Simulation summary

## KBiN2 (space group Fd-3m)
PET-OMAD-S (machine-learned potential) results
atomic volume: 27 Å³/atom

## Cs2Ca2PAs (space group P4mm)
PBEsol+D3(BJ) results
atomic volume: 33 Å³/atom

## SrPtCuGe2 (space group I-4m2)
DFT-PBEsol results
atomic volume: 19 Å³/atom

## Ba2Ir3O8 (space group C2/m), (001)-plane biaxial strain: -1.2%
DFT-r2SCAN results
atomic volume: 15 Å³/atom

## CoPd5 (space group C2/m)
DFT-PBEsol results
atomic volume: 14 Å³/atom

## Sn2TiS3Te3 (space group P3m1)
r2SCAN+rVV10 results
remark: doubtful: two programs disagree under rev-vdW-DF2
atomic volume: 26 Å³/atom

## CaH2 (space group P42/mnm)
DFT-r2SCAN results
atomic volume: 16 Å³/atom
expt.: CaH2 (Pnma): volume = 11.98 Å³/atom (diffraction)

## Zn4SSe3 (space group Pmn2_1)
Stillinger-Weber (force field) results
atomic volume: 22 Å³/atom